DFT results

antiperovskite Sr3PbO (Pm-3m, #221) / LDA (remark: without LO-TO splitting) / highest-frequency Γ mode without LO–TO splitting 268 cm^-1
B20 cobalt monosilicide (P2_13, #198), +1.2% axial strain in the [110] direction / PET-OMat-S (machine-learned potential) (remark: without LO-TO splitting) / highest-frequency Γ mode without LO–TO splitting 427 cm^-1; vs observed: unstrained CoSi (B20 cubic, P213): highest zone-centre phonon = 423.4 cm⁻¹ (single crystal, 40 K, inelastic neutron scattering)
orthorhombic Mn2B2Si (Cmmm, #65), -2.4% (001) biaxial strain / LDA (remark: without LO-TO splitting) / highest-frequency Γ mode without LO–TO splitting 1037 cm^-1
triclinic SrBO3 (P1, #1) / PBEsol (remark: without LO-TO splitting) / highest-frequency Γ mode without LO–TO splitting 1419 cm^-1
tetragonal Mg2GeSiP4 (I-4, #82) / HSE06 (remark: without LO-TO splitting) / highest-frequency Γ mode without LO–TO splitting 480 cm^-1
tetragonal CsRb3Te2 (P-4m2, #115) / PBEsol (remark: without LO-TO splitting) / highest-frequency Γ mode without LO–TO splitting 85 cm^-1
Zr2InN (P63/mmc), +1.5% uniaxial strain along [0001] / r2SCAN (remark: without LO-TO splitting) / highest-frequency Γ mode without LO–TO splitting 505 cm^-1
Cs2KInI4 (P2/m) / PET-OMat-S+D3(BJ) (machine-learned potential) (remark: without LO-TO splitting) / highest-frequency Γ mode without LO–TO splitting 106 cm^-1
tetragonal Mg4Rh4PbSi3 (I4mm, #107) / PET-MAD-S 1.6 (machine-learned potential) (remark: without LO-TO splitting) / highest-frequency Γ mode without LO–TO splitting 354 cm^-1
orthorhombic InGa2Al2P5 (Imm2, #44) / PBEsol (remark: without LO-TO splitting) / highest-frequency Γ mode without LO–TO splitting 444 cm^-1
LaAgZn2 (F-43m) / HISS (remark: without LO-TO splitting) / highest-frequency Γ mode without LO–TO splitting 159 cm^-1
monoclinic Zr2SSe2Te (Cm, #8) / rVV10 (remark: without LO-TO splitting) / highest-frequency Γ mode without LO–TO splitting 283 cm^-1